Calculated properties

Calculations on HfAs in Fm-3m with r2SCAN meta-GGA yield a volume of 20 Å³/atom.

Calculations on NaCu3Ru4O12 in Im-3 with r2SCAN meta-GGA yield a largest atomic moment of 1.05 μB, a magnetisation of 0.35 T and a size of the spin polarisation at Fermi level of 100 %.

With HSE06 hybrid DFT, we obtain for CdBeTe$_2$ in Pna2$_1$, no. 33 a calculated band gap of 2.7 eV.

With HSE06 hybrid DFT, we obtain for TlTi$_2$F$_7$ in Cmmm, no. 65 a calculated band gap of 3.2 eV.

Calculations on LiCrS$_2$ in P$\bar{3}$m1, no. 164 with DFT (PBEsol) yield a largest atomic moment of 2.43 μB, a magnetisation of 0.00 T and a lead of parallel spins over the best other order of -71 meV per magnetic atom. In experiments on it, the ordered moment is 2.26 μB (powder, for Cr, neutron diffraction).

Calculations on Sr$_2$CdBeTe$_4$ in I$\bar{4}$2m, no. 121 with r2SCAN+rVV10 yield a density of 5.76 g/cm³ and a cohesive energy of 3.52 eV/atom.

With HSEsol, we obtain for LiBe$_2$InTe$_4$ in I$\bar{4}$, no. 82 a calculated band gap of 2.0 eV.

Calculations on Ni$_3$AsO$_6$ in P2/m, no. 10 with r2SCAN+U yield a largest atomic moment of 1.68 μB and a magnetisation of 0.11 T.

With r2SCAN+rVV10, we obtain for vimsite (CaH$_4$B$_2$O$_6$) a density of 2.59 g/cm³, an energy above competing phases of -3 meV/atom and a cohesive energy of 5.29 eV/atom. As measured, it has a density of 2.54 g/cm³ (vimsite).

Calculations on barium tetrafluorostannate in P4/mmm with r2SCAN meta-GGA yield a bulk modulus of 69 GPa.

With r2SCANh, we obtain for scheelite-type BaWO4 in I41/a a formation energy of -2.9 eV/atom. Experiment gives BaWO4 (I41/a) a formation enthalpy of -402 kcal/mol (298 K).

Calculations on Sc$_2$C in R$\bar{3}$m, no. 166 with r2SCAN meta-GGA yield a formation energy of -0.6 eV/atom.

With r2SCAN+rVV10, we obtain for Mg$_2$ZnSb$_2$ in P3m1, no. 156 a formation energy of -0.3 eV/atom.

With r2SCAN meta-GGA, we obtain for BiPtSe in P2$_1$3, no. 198 a volume of 23 Å³/atom.

Calculations on Mg$_2$Nb$_3$F$_{15}$ in P2/m, no. 10 with r2SCAN meta-GGA yield a calculated band gap of 0.0 eV.

Calculations on KPt$_2$AlO$_6$ in P$\bar{3}$1m, no. 162 with r2SCAN+rVV10 yield a shear modulus of 33 GPa and a Young's modulus of 85 GPa.

Calculations on NiBO$_3$ in R$\bar{3}$, no. 148 with r2SCAN+U yield a volume of 8 Å³/atom.

Calculations on orthorhombic antiperovskite Ca$_3$AsN (start: r²SCAN) with G0W0 from r2SCAN yield a least direct gap by G0W0 from r2SCAN of 2.11 eV and an excess of the least direct gap over the band gap by G0W0 from r2SCAN of 0.00 eV.

With r2SCAN meta-GGA, we obtain for Y$_2$UN$_3$ in Immm, no. 71 a density of 8.64 g/cm³, an energy above competing phases of 13 meV/atom, a cohesive energy of 6.50 eV/atom and a states at Fermi level of 0.32 per eV per atom.

Calculations on BaMnNiAs$_2$ in P4/nmm, no. 129 with r2SCAN meta-GGA yield a volume of 22 Å³/atom.

Calculations on MgFe2SiN4 in Pmn21 with r2SCAN meta-GGA yield a volume of 11 Å³/atom.

Calculations on MnO(OH) in P1, no. 1 with r2SCAN+U+rVV10 (remark: the magnetic order is undecided) yield a magnetic moment of 1.0 μB/atom.

With r2SCAN+D4, we obtain for GeCl$_3$F in P2$_1$/c, no. 14 a density of 2.46 g/cm³.

With r2SCAN+rVV10, we obtain for SbC2H5Cl2 in P-1 a magnetic moment of 0.0 μB/atom.

With HSE06 hybrid DFT, we obtain for spinel Ni2CoO4 in Fd-3m a band gap by HSE06 of 0.12 eV.

With r2SCAN meta-GGA, we obtain for Y3Pd3Tl2Bi in Amm2 a magnetic moment of 0.0 μB/atom.

With DFT (PBE), we obtain for DyPdHg in P$\bar{6}$2m, no. 189 a formation energy of -0.7 eV/atom.

With r2SCAN meta-GGA, we obtain for UNCl in P4/nmm, no. 129 a largest atomic moment of 1.69 μB, a magnetisation of 0.00 T and a lead of parallel spins over the best other order of -89 meV per magnetic atom.

With DFT (PBE), we obtain for RbSi$_2$BO$_6$ in Cc, no. 9 a calculated band gap of 4.9 eV.

Calculations on Na$_3$BP$_2$ in C2/c, no. 15 with r2SCAN+rVV10 yield a volume of 22 Å³/atom. In experiments on Na3BP2 (P21/c), the volume is 23.12 Å³/atom (diffraction).

Calculations on Sr$_3$MoO$_6$ in P2$_1$/c, no. 14 (nonmagnetic calculation) with DFT (PBE) yield a density of 5.03 g/cm³ and a cohesive energy of 5.61 eV/atom.

With HSE06 hybrid DFT, we obtain for Tl3BiSe3 in R3m a calculated band gap of 1.3 eV.